Computed values

K₂PbCuCl₆ (Fm3̄m)
functional: BLYP
computed band-gap energy: 0.00 eV

BiMnO₃ (R3m)
functional: GGA-PBE
volume: 13.0 Å3/atom

BaMn₄InO₇ (Cmc2₁)
functional: PBE+U
magnetization M: 0.01 μB/atom

CdZnSi (P6̄m2)
functional: PET-MAD-S 1.6 (machine-learned potential)
volume: 18.8 Å3/atom

SiC (Amm2), +3% biaxial strain in the (001) plane
functional: GGA-PBEsol
unit-cell parameter a: 3.180 angstrom
lattice constant b: 6.475 angstrom
c: 8.796 angstrom
ρ_calc: 2.942 g/cm3
mean NN distance: 1.811 angstrom
minimum first-shell coordination distance d_min of C: 1.661 angstrom
experiment: unstrained SiC (phase not stated): density 3.22 g/cm³ (298 K)

Ta₃Ti₂V₂C₇ (R3̄m), -1.5% biaxial strain in the (11-20) plane
functional: GGA-PBEsol
volume: 9.8 Å3/atom

B₂PN, ultrathin sheet, +1.6% uniaxial strain along a shortest lattice vector
functional: GGA-PBEsol
computed band-gap energy: 1.87 eV

ordered In₀.₇₅Al₀.₂₅N (Cm), -0.75% biaxial strain in the (001) plane
functional: TPSS
remark: doubtful: the gap is so narrow that the bands may be inverted
average electron effective mass: 0.05 m0

WAl₄ (Cm), +1% uniaxial strain along [001], other dimensions held
functional: r²SCAN
remark: doubtful
density of states N(E) averaged over approximately E_F ± 0.4 eV: 0.258 states/eV per atom

LaBi2 (Cmce), on the lattice of YBi2
functional: GGA-PBEsol
density of states N(E) averaged over approximately E_F ± 0.4 eV: 0.423 states/eV per atom

GeNi₂O₄ (I4̄2m)
functional: AM05
magnetization M: 0.57 μB/atom

Pb2WO5 (C2/m)
functional: LAK
formation energy per atom: -2.06 eV/atom

Pb₂NbSnO₆ (P4mm)
functional: rSCAN
density of states N(E) averaged over approximately E_F ± 0.2 eV: 0.257 states/eV per atom

maricite NaMnPO4 (Pnma)
functional: GGA-PBEsol
remark: not the ground state
volume: 11.8 Å3/atom
experiment: volume 11.46 Å³/atom (diffraction)

ordered Ti₀.₅Hf₀.₅C (R3m)
functional: GGA-PBE
remark: doubtful
harmonic average of the effective mass of holes over crystal directions: 0.841 m0

NbP (I4₁md)
functional: PET-OMat-S (machine-learned potential)
volume: 16.2 Å3/atom

InBN₂ (P3m1)
functional: r²SCAN
computed minimum direct band gap: 1.103 eV

WMo₂Ni₂ (C2/m), -2% uniaxial strain along [100]
functional: GGA-PBE
longest Mo–neighbour distance in the first coordination sphere: 3.094 angstrom
average transverse strain: 0.612 %

W₂MoS₆ (P3m1), -3% biaxial strain in the (0001) plane
functional: PET-MAD-S 1.6+D3(BJ) (machine-learned potential)
lowest q = 0 optical phonon frequency ν_opt (minus sign if imaginary): 16.77 cm^-1

CaLi2 (Imma)
functional: PET-OMat-S (machine-learned potential)
volume: 27.8 Å3/atom
experiment: CaLi2 (Fd-3m): volume 28.94 Å³/atom (diffraction)

ZrMoN₂ (P6̄m2), +1.5% biaxial strain in the (0001) plane
functional: PET-MAD-S 1.6 (machine-learned potential)
volume: 11.4 Å3/atom

marcasite FeS₂
functional: HSE06
computed minimum direct band gap: 2.746 eV

HgS (P6₃mc), +2.25% biaxial strain in the (0001) plane
functional: PET-MAD-S 1.6 (machine-learned potential)
volume: 26.8 Å3/atom
experiment: unstrained HgS (F-43m): volume 25.05 Å³/atom (diffraction)

V₂CN (P3̄m1)
functional: GGA-PBEsol
density of states N(E) averaged over approximately E_F ± 0.2 eV: 0.816 states/eV per atom
spin polarisation in the vicinity of the Fermi level: -8.01 %
maximum atom-resolved spin moment: 0.308 μB

CdSn2O3 (C2/m), +2.4% uniaxial strain along [010], other dimensions held
functional: GGA-PBE
harmonic average of the effective mass of holes over crystal directions: 2.294 m0
ΔE vs. the undeformed cell: 4.497 meV per atom
applied uniaxial stress (σ > 0 for tension): 3.158 GPa

AgSbTe2 (R-3m)
functional: LDA
remark: doubtful: it includes the strain energy of another functional's geometry
formation energy per atom: -0.07 eV/atom
experiment: AgSbTe2 (Fm-3m): formation enthalpy -44.5 kJ/mol (298 K, EMF)

ZrO2 (Pbcn)
functional: GGA-PBEsol
computed band-gap energy: 3.76 eV
experiment: ZrO2 (phase not stated): band gap 6.0 eV (298 K)

LiNiH2 (P4/mmm), at 10 GPa
functional: MS2
density of states N(E) averaged over approximately E_F ± 0.2 eV: 0.171 states/eV per atom
mean Fermi speed: 7.141 10⁵ m/s

L10 VIr, +1.5% biaxial strain in the (001) plane
functional: revPBE
lowest q = 0 optical phonon frequency ν_opt (minus sign if imaginary): 151.1 cm^-1

ordered Zr₀.₅Ti₀.₅N (P4/mmm)
functional: LDA
total density of states (TDOS) at E_F: 0.402 states/eV per atom
mean Fermi speed: 7.594 10⁵ m/s
Hill shear modulus: 178.3 GPa
Young's modulus (Voigt–Reuss–Hill average): 444.3 GPa
stiffness matrix element C11: 520.3 GPa
stiffness matrix element C12: 222.1 GPa

HfSi₂O₆ (C222)
functional: GGA-PBE
volume: 17.2 Å3/atom

AlB2-type NbB₂ (P6/mmm)
functional: optB86b-vdW
remark: without LO-TO splitting
highest Γ-point phonon frequency: 791 cm^-1